1. orthorhombic Hf3 N8 Si3 (Imm2, orthorhombic): DFT (LDA) atomic volume 11 Å^3/atom
2. BiSb3Se6 (R3m): DFT (LDA) atomic volume 26 Å^3/atom
3. anatase TiO2: DFT-PBE atomic volume 12 Å^3/atom; vs experiment: volume = 12.01 Å³/atom (diffraction)
4. tetragonal C5 Ta1 Ti4 (I4/mmm, tetragonal): DFT-PBE atomic volume 10 Å^3/atom
5. hexagonal Al1 O4 Si1 Tl1 (P63, hexagonal): SevenNet-l3i5 (machine-learned potential) atomic volume 16 Å^3/atom; vs experiment: Al1 O4 Si1 Tl1 (P21/c): volume = 15.04 Å³/atom (diffraction)
6. rhombohedral Mn1 O6 Sn1 Ti2 (R3, rhombohedral), (0001) plane strained biaxially by +0.5%: DFT-PBEsol atomic volume 12 Å^3/atom
7. orthorhombic V1 W2 (Fmmm, orthorhombic), (001) plane strained biaxially by -1.6%: DFT-PBEsol atomic volume 15 Å^3/atom
8. rhombohedral ordered Hg0.5Cd0.5Te (R3m, rhombohedral): SevenNet-l3i5 (machine-learned potential) atomic volume 37 Å^3/atom
9. Ba2TiSnO6 (P4/mmm): SevenNet-l3i5 (machine-learned potential) atomic volume 14 Å^3/atom
10. monoclinic ordered MoSe0.75Te1.25 (Pm, monoclinic), at 8 GPa: r2SCAN+D3(BJ) atomic volume 21 Å^3/atom
11. anti-CdCl2-type Cs2O, (0001) plane strained biaxially by -1%: DFT-PBEsol atomic volume 34 Å^3/atom; vs experiment: unstrained Cs2O (R-3m): volume = 33.10 Å³/atom (diffraction)
12. tetragonal Mn1 Te2 Zn1 (P-4m2, tetragonal), (001) plane strained biaxially by -1.5%: DFT-PBEsol atomic volume 28 Å^3/atom
13. cubic Au1 Cr4 In1 Te8 (F-43m, cubic): MACE-MPA-0 (machine-learned potential) atomic volume 28 Å^3/atom
14. tetragonal Ag1 Co2 Pd2 Si5 (P4mm, tetragonal): DFT-r2SCAN atomic volume 13 Å^3/atom
15. tetragonal HfO2: PBE+U atomic volume 11 Å^3/atom; vs experiment: HfO2 (P21/c): volume = 11.53 Å³/atom (diffraction)
16. monoclinic Co1 Pt2 Ru1 Si4 (Pm, monoclinic), at 1.5 GPa: MACE-MPA-0 (machine-learned potential) atomic volume 14 Å^3/atom